We ran SevenNet-l3i5+D3(BJ) (machine-learned potential) on tetragonal K1 Na1 O6 Ta2 [P4/mmm] and found that its elastic constant C44 is 73.50 GPa, its Poisson's ratio (Hill average) is 0.266, its longitudinal speed of sound in a polycrystal is 7.043 km/s, its transverse speed of sound in a polycrystal is 3.980 km/s and its elastic Debye temperature is 565.2 K.
We ran DFT (LDA) on tetragonal In2 P3 Tl1 [I-4m2] (remark: doubtful) and found that its elastic constant C44 is 39.08 GPa, its Poisson's ratio (Hill average) is 0.309, its longitudinal speed of sound in a polycrystal is 4.270 km/s, its transverse speed of sound in a polycrystal is 2.244 km/s and its elastic Debye temperature is 253.9 K.
When tetragonal Ba1 Ca1 O6 Sn2 [P4/mmm] is calculated with MACE-MPA-0+D3(BJ) (machine-learned potential), the elastic constant C44 is 71.15 GPa, the Poisson's ratio (Hill average) is 0.263, the longitudinal speed of sound in a polycrystal is 6.510 km/s, the transverse speed of sound in a polycrystal is 3.693 km/s and the elastic Debye temperature is 509.9 K.
When WMoN2 [P3m1] is calculated with PET-MAD-S 1.6 (machine-learned potential), the elastic constant C44 is 168.2 GPa.
When rhombohedral In2 S1 Se1 [R3m] is calculated with SevenNet-l3i5+D3(BJ) (machine-learned potential), the elastic constant C44 is 6.57 GPa.
We ran SevenNet-l3i5 (machine-learned potential) on hexagonal copper thiogallate (CuGaS2) [P63/mmc] and found that its elastic constant C44 is 4.51 GPa and its Poisson's ratio (Hill average) is 0.381.
We ran PET-OMAD-S (machine-learned potential) on tetragonal As1 W1 [I41md] (keeping the TaAs lattice) and found that its elastic constant C44 is 65.01 GPa.
We ran MACE-MPA-0 (machine-learned potential) on hexagonal Al1 In1 O6 Sc2 [P-6m2] and found that its elastic constant C44 is 82.87 GPa, its Poisson's ratio (Hill average) is 0.329, its longitudinal speed of sound in a polycrystal is 7.418 km/s, its transverse speed of sound in a polycrystal is 3.749 km/s and its elastic Debye temperature is 545.6 K.
When wurtzite InP [P63mc] is calculated with PET-OMAD-S (machine-learned potential), the elastic constant C44 is 26.20 GPa.
We ran BLYP on wurtzite indium monoantimonide (remark: doubtful) and found that its elastic constant C44 is 14.63 GPa, its Poisson's ratio (Hill average) is 0.252, its Vickers hardness (empirical estimate) is 2.616 GPa, its longitudinal speed of sound in a polycrystal is 3.230 km/s, its transverse speed of sound in a polycrystal is 1.859 km/s and its elastic Debye temperature is 180.9 K. As measured, InSb (F-43m) has a Poisson's ratio of 0.298 (isotropic average of measured elastic constants), a microindentation hardness of 225 kgf/mm², a longitudinal speed of sound of 3.7 km/s, a transverse speed of sound of 1.91 km/s (293 K) and a Debye temperature of 200 K (calorimetric, limit at 0 K).
When tetragonal Bi1 O1 S2 Y1 [P4/nmm] is calculated with PBE+D3(BJ), the elastic constant C44 is 14.31 GPa, the Poisson's ratio (Hill average) is 0.305, the longitudinal speed of sound in a polycrystal is 4.379 km/s, the transverse speed of sound in a polycrystal is 2.319 km/s, the elastic Debye temperature is 279.5 K and the hole mass (harmonic mean over directions) is 0.192 m_e.
When hexagonal elemental tin (Sn) [P63/mmc] is calculated with GFN1-xTB (tight binding), the elastic constant C44 is 17.06 GPa, the Poisson's ratio (Hill average) is 0.353, the Vickers hardness (empirical estimate) is 2.859 GPa, the longitudinal speed of sound in a polycrystal is 3.820 km/s, the transverse speed of sound in a polycrystal is 1.820 km/s and the elastic Debye temperature is 187.2 K. Experiment gives Sn (I41/amd) a Vickers hardness of 5 kgf/mm², a longitudinal speed of sound of 3.32 km/s (293 K, isotropic solid), a transverse speed of sound of 1.67 km/s (298 K) and a Debye temperature of 200 K (compiled low-temperature limit). Experiment gives Sn (beta (white tin), I41/amd) a Poisson's ratio of 0.33.
When hexagonal B2 N1 P1 [P-6m2] is calculated with rev-vdW-DF2, the elastic constant C44 is 8.63 GPa and the Poisson's ratio (Hill average) is 0.293.
When rhombohedral Se8 Sn3 Zr1 [R-3m] (keeping the ZrSn3S8 lattice) is calculated with PET-OMAD-S (machine-learned potential), the elastic constant C44 is 22.55 GPa.
When cubic elemental rhodium (Rh) [Fm-3m] is calculated with DFT-PBE, the elastic constant C44 is 188.1 GPa. When it is measured, the C44 is 184.1 GPa (single crystal, 300 K).
When trigonal C2 Si1 Ta1 [P3m1] is calculated with PET-OMat-S (machine-learned potential), the elastic constant C44 is 35.16 GPa.
When cubic Mg4 O8 Si1 Ti1 [F-43m] is calculated with DFT-PBEsol, the elastic constant C44 is 101.0 GPa, the Poisson's ratio (Hill average) is 0.266, the longitudinal speed of sound in a polycrystal is 9.018 km/s, the transverse speed of sound in a polycrystal is 5.091 km/s and the elastic Debye temperature is 783.0 K.
When hexagonal Al1 C2 Sb1 Ti4 [P-6m2] is calculated with PET-MAD-S 1.6 (machine-learned potential), the elastic constant C44 is 94.03 GPa, the Poisson's ratio (Hill average) is 0.221, the longitudinal speed of sound in a polycrystal is 7.090 km/s, the transverse speed of sound in a polycrystal is 4.243 km/s and the elastic Debye temperature is 575.0 K.
When rhombohedral Al2 Ga2 In3 P7 [R3m] is calculated with PET-OMat-S (machine-learned potential), the elastic constant C44 is 33.60 GPa.
We ran MACE-MPA-0 (machine-learned potential) on AgTiCo6C2 [P4/mmm] and found that its elastic constant C44 is 68.40 GPa.
When tetragonal Cl1 Cs2 F1 [P4/mbm] is calculated with SevenNet-0 (machine-learned potential), the elastic constant C44 is 1.15 GPa, the Poisson's ratio (Hill average) is 0.353, the longitudinal speed of sound in a polycrystal is 2.087 km/s, the transverse speed of sound in a polycrystal is 0.995 km/s and the elastic Debye temperature is 102.4 K.
When B2 CoAl [Pm-3m] is calculated with rev-vdW-DF2, the elastic constant C44 is 144.0 GPa, the Poisson's ratio (Hill average) is 0.248, the longitudinal speed of sound in a polycrystal is 7.332 km/s, the transverse speed of sound in a polycrystal is 4.245 km/s and the elastic Debye temperature is 623.1 K. In experiments on it, the Debye temperature is 630 K (calorimetric, adiabatic low-temperature calorimetry).
When cubic wolfram (W) [Im-3m] is calculated with LAK, the elastic constant C44 is 138.8 GPa, the Poisson's ratio (Hill average) is 0.288, the longitudinal speed of sound in a polycrystal is 5.183 km/s, the transverse speed of sound in a polycrystal is 2.827 km/s and the elastic Debye temperature is 371.2 K. Experimentally, it has a C44 of 151.4 GPa (cubic, single crystal, 293 K), a Poisson's ratio of 0.281 (295 K, from ultrasonic elastic constants), a longitudinal speed of sound of 5.17 km/s, a transverse speed of sound of 2887 m/s (293 K) and a Debye temperature of 400 K (bcc).
When tetragonal Co1 Cr2 Pd1 [P4/mmm] is calculated with PET-OMat-S (machine-learned potential), the elastic constant C44 is 150.3 GPa, the Poisson's ratio (Hill average) is 0.249, the longitudinal speed of sound in a polycrystal is 6.025 km/s, the transverse speed of sound in a polycrystal is 3.481 km/s and the elastic Debye temperature is 500.4 K.
When rhombohedral C5 Hf1 W4 [R-3m] is calculated with PET-OMat-S (machine-learned potential), the elastic constant C44 is 199.7 GPa.
When tetragonal La2 N1 P1 [P4/mmm] (keeping the Y2PN lattice) is calculated with MACE-MPA-0 (machine-learned potential), the elastic constant C44 is 33.53 GPa, the Poisson's ratio (Hill average) is 0.343, the longitudinal speed of sound in a polycrystal is 6.110 km/s, the transverse speed of sound in a polycrystal is 2.984 km/s and the elastic Debye temperature is 373.8 K.
We ran GFN1-xTB (tight binding) on rhombohedral Al2 As1 P1 [R3m] and found that its elastic constant C44 is 27.80 GPa, its Poisson's ratio (Hill average) is 0.294, its Vickers hardness (empirical estimate) is 4.927 GPa, its longitudinal speed of sound in a polycrystal is 6.020 km/s, its transverse speed of sound in a polycrystal is 3.252 km/s and its elastic Debye temperature is 388.6 K.
When trigonal Ge3 S1 Se2 [P-3m1] is calculated with MACE-MPA-0 (machine-learned potential), the elastic constant C44 is 53.02 GPa, the Poisson's ratio (Hill average) is 0.281, the longitudinal speed of sound in a polycrystal is 4.568 km/s, the transverse speed of sound in a polycrystal is 2.520 km/s and the elastic Debye temperature is 299.1 K.
When trigonal Al5 B1 Sb6 [P3m1] is calculated with MACE-MPA-0 (machine-learned potential), the elastic constant C44 is 22.38 GPa, the Poisson's ratio (Hill average) is 0.311, the Vickers hardness (empirical estimate) is 3.756 GPa, the longitudinal speed of sound in a polycrystal is 4.579 km/s, the transverse speed of sound in a polycrystal is 2.398 km/s and the elastic Debye temperature is 262.9 K.
We ran r2SCAN+D3(BJ) on tetragonal Bi1 Lu1 O1 S2 [P4/nmm] and found that its elastic constant C44 is 11.57 GPa and its Poisson's ratio (Hill average) is 0.315.
We ran PET-MAD-S 1.6 (machine-learned potential) on rhombohedral C1 Hf5 N4 [R-3m] and found that its elastic constant C44 is 179.4 GPa, its Poisson's ratio (Hill average) is 0.238, its longitudinal speed of sound in a polycrystal is 5.542 km/s, its transverse speed of sound in a polycrystal is 3.250 km/s and its elastic Debye temperature is 470.9 K.
We ran EAM (force field) on CoAg2Cu [R3m] and found that its elastic constant C44 is 36.08 GPa, its Poisson's ratio (Hill average) is 0.355, its longitudinal speed of sound in a polycrystal is 4.320 km/s, its transverse speed of sound in a polycrystal is 2.046 km/s and its elastic Debye temperature is 280.6 K.